{"formula": "hafnium ruthenium molybdenum nitride HfRuMoN3", "sg": "I4mm, #107", "xc": "PBEsol", "volume [Å³/atom]": 11}
{"formula": "intermetallic HfCoCuAl", "sg": "Pmm2, #25", "xc": "LDA", "volume [Å³/atom]": 14}
{"formula": "kesterite-type copper zinc tin sulfide", "case": "+0.8% biaxial strain in the (001) plane", "xc": "MACE-MPA-0 (machine-learned potential)", "volume [Å³/atom]": 20, "observed": "unstrained Cu2ZnSnS4 (I-4): volume = 20.02 Å³/atom (293 K, diffraction)"}
{"formula": "zirconium tantalum carbide ZrTa2C3", "sg": "C2/c, #15", "xc": "r2SCAN", "volume [Å³/atom]": 12}
{"formula": "niobium zirconium chromium nitride NbZrCrN3", "sg": "I4mm, #107", "xc": "MACE-MPA-0 (machine-learned potential)", "volume [Å³/atom]": 11}
{"formula": "NbHf5C2N4", "sg": "P-3m1, #164", "xc": "MACE-MPA-0 (machine-learned potential)", "volume [Å³/atom]": 12}
{"formula": "Ga3InSb3As", "sg": "P3m1, #156", "xc": "PET-OMat-S (machine-learned potential)", "volume [Å³/atom]": 30}
{"formula": "A-type Y2O3", "sg": "P-3m1", "case": "at 2.5 GPa", "xc": "PBE", "volume [Å³/atom]": 14, "observed": "Y2O3 (Ia-3) at ambient pressure: volume = 14.87 Å³/atom (diffraction)"}